Simulation summary

Cd3PSb in Pmm2
functional: GGA-PBEsol
volumetric mass density: 6.194 g cm⁻³
mean nearest-neighbor separation: 2.712 Å
lattice parameter a: 4.298 Å
cell parameter along the b axis: 4.550 Å
cell length c: 6.718 Å
average distance from the Cd site to the atoms in its nearest-neighbour shell: 2.953 Å

WNb in P21/m
functional: GGA-PBEsol
volumetric mass density: 13.98 g cm⁻³
mean nearest-neighbor separation: 2.752 Å
lattice parameter a: 2.776 Å
cell parameter along the b axis: 4.514 Å
cell length c: 5.325 Å
β (conventional cell): 99.91 °

TiVGe4 in F222
functional: GGA-PBE
volumetric mass density: 6.966 g cm⁻³
mean nearest-neighbor separation: 2.609 Å
lattice parameter a: 4.974 Å
cell parameter along the b axis: 8.550 Å
cell length c: 8.730 Å
mean bond length between the V site and its 10 nearest neighbours: 2.761 Å

YGa2N3 in Cm
functional: GGA-PBEsol
volumetric mass density: 5.597 g cm⁻³
mean nearest-neighbor separation: 1.988 Å
lattice parameter a: 12.23 Å
cell parameter along the b axis: 3.389 Å
cell length c: 7.990 Å
β (conventional cell): 104.4 °

HfZrSi2O8 in C222
functional: r²SCAN
volumetric mass density: 5.561 g cm⁻³
mean nearest-neighbor separation: 1.826 Å
lattice parameter a: 5.259 Å
cell parameter along the b axis: 9.800 Å
cell length c: 5.260 Å
mean bond length between the Si site and its 6 nearest neighbours: 1.832 Å

spinel Sc2CdS4
functional: GGA-PBE
volumetric mass density: 3.459 g cm⁻³
mean nearest-neighbor separation: 2.560 Å
lattice parameter a: 10.83 Å
mean bond length between the Sc site and its 6 nearest neighbours: 2.596 Å
experiment: a = 10.733 Å (spinel)

IrPdNi2Si4 in Pm
functional: GGA-PBE
volumetric mass density: 8.034 g cm⁻³
mean nearest-neighbor separation: 2.363 Å
lattice parameter a: 5.371 Å
cell parameter along the b axis: 3.431 Å
cell length c: 5.926 Å
β (conventional cell): 90.33 °

CeB6 in Pm-3m
functional: GGA-PBE
volumetric mass density: 4.877 g cm⁻³
mean nearest-neighbor separation: 1.834 Å
lattice parameter a: 4.117 Å
mean bond length between the Ce site and its 24 nearest neighbours: 3.024 Å
experiment: density 4.8 g/cm³ (nominal MB6, borothermal reduction, pycnometry), a = 4.14 Å (cubic)

Ga2AlP2Sb in P3m1
functional: GGA-PBEsol
volumetric mass density: 4.238 g cm⁻³
mean nearest-neighbor separation: 2.403 Å
lattice parameter a: 4.012 Å
cell length c: 9.845 Å
mean bond length between the P site and its 4 nearest neighbours: 2.408 Å

CdCoO3 in P4/mmm, started as P4/mbm
functional: GGA-PBEsol
volumetric mass density: 7.119 g cm⁻³
mean nearest-neighbor separation: 1.984 Å
lattice parameter a: 3.598 Å
minimum Co–neighbor distance d_min: 1.799 Å

Zr2CN in C2/c
functional: GGA-PBE
volumetric mass density: 6.861 g cm⁻³
mean nearest-neighbor separation: 2.308 Å
lattice parameter a: 11.40 Å
cell parameter along the b axis: 6.585 Å
cell length c: 5.702 Å
β (conventional cell): 109.5 °

RuIr3Si8 in C2/m
functional: GGA-PBE
volumetric mass density: 8.045 g cm⁻³
mean nearest-neighbor separation: 2.461 Å
lattice parameter a: 13.41 Å
cell parameter along the b axis: 4.026 Å
cell length c: 7.004 Å
β (conventional cell): 99.84 °

spinel CdIn2Se4 in Fd-3m
functional: GGA-PBE
volumetric mass density: 5.631 g cm⁻³
mean nearest-neighbor separation: 2.724 Å
lattice parameter a: 11.58 Å
mean bond length between the In site and its 6 nearest neighbours: 2.789 Å
experiment: CdIn2Se4 (tetragonal pseudocubic, P-42m): density 5.54 g/cm³

La3Pd3As4 in I-43d
functional: r²SCAN
volumetric mass density: 7.680 g cm⁻³
mean nearest-neighbor separation: 2.760 Å
lattice parameter a: 9.639 Å
mean bond length between the Pd site and its 8 nearest neighbours: 2.815 Å

Pt4ZrSe10 in P-3m1
functional: PBE+D3(BJ)
volumetric mass density: 8.841 g cm⁻³
mean nearest-neighbor separation: 2.556 Å
lattice parameter a: 3.754 Å
cell length c: 25.57 Å
mean bond length between the Pt site and its 6 nearest neighbours: 2.521 Å

Sr2HfTiO6 in I4/m
functional: DFT-LDA
volumetric mass density: 6.744 g cm⁻³
mean nearest-neighbor separation: 2.074 Å
lattice parameter a: 5.540 Å
cell length c: 7.985 Å
mean bond length between the Ti site and its 6 nearest neighbours: 1.941 Å

Ba2RuTaO6 in Fm-3m
functional: GGA-PBEsol
volumetric mass density: 8.315 g cm⁻³
mean nearest-neighbor separation: 2.164 Å
lattice parameter a: 8.048 Å
mean bond length between the Ru site and its 6 nearest neighbours: 2.037 Å

SbFeNAs in R3m
functional: PBE+D3(BJ)
remark: doubtful
volumetric mass density: 7.356 g cm⁻³
mean nearest-neighbor separation: 2.317 Å
lattice parameter a: 3.078 Å
cell length c: 21.99 Å
mean bond length between the Fe site and its 3 nearest neighbours: 1.863 Å

Sr2Zr2TeSe5 in Amm2
functional: GGA-PBE
volumetric mass density: 4.841 g cm⁻³
mean nearest-neighbor separation: 2.811 Å
lattice parameter a: 6.428 Å
cell parameter along the b axis: 7.073 Å
cell length c: 13.28 Å
mean bond length between the Te site and its 2 nearest neighbours: 2.953 Å

ordered Cd0.5Mg0.5 in P-6m2
functional: GGA-PBE
volumetric mass density: 5.125 g cm⁻³
mean nearest-neighbor separation: 3.046 Å
lattice parameter a: 3.271 Å
cell length c: 4.781 Å
mean bond length between the Mg site and its 12 nearest neighbours: 3.159 Å

body-centered cubic Al
functional: GGA-PBEsol
volumetric mass density: 2.694 g cm⁻³
mean nearest-neighbor separation: 2.785 Å
lattice parameter a: 3.216 Å
mean bond length between the Al site and its 8 nearest neighbours: 2.785 Å
experiment: Al (fcc, Fm-3m): density 2.7 g/cm³

LaScAl2O6 in Imm2
functional: GGA-PBE
volumetric mass density: 5.264 g cm⁻³
mean nearest-neighbor separation: 1.977 Å
lattice parameter a: 5.347 Å
cell parameter along the b axis: 7.487 Å
cell length c: 5.260 Å
mean bond length between the Sc site and its 5 nearest neighbours: 2.179 Å

δ-CsPbI3 in Pnma
functional: GGA-PBEsol
volumetric mass density: 5.484 g cm⁻³
mean nearest-neighbor separation: 3.291 Å
lattice parameter a: 10.41 Å
cell parameter along the b axis: 4.758 Å
cell length c: 17.63 Å
minimum Pb–neighbor distance d_min: 3.078 Å
experiment: a = 8.864, b = 12.484, c = 8.578 Å (295 K, diffraction, on the paper's own axes)

HfMoCN in R3m
functional: GGA-PBE
volumetric mass density: 11.12 g cm⁻³
mean nearest-neighbor separation: 2.204 Å
lattice parameter a: 3.167 Å
cell length c: 15.50 Å
mean bond length between the Hf site and its 6 nearest neighbours: 2.251 Å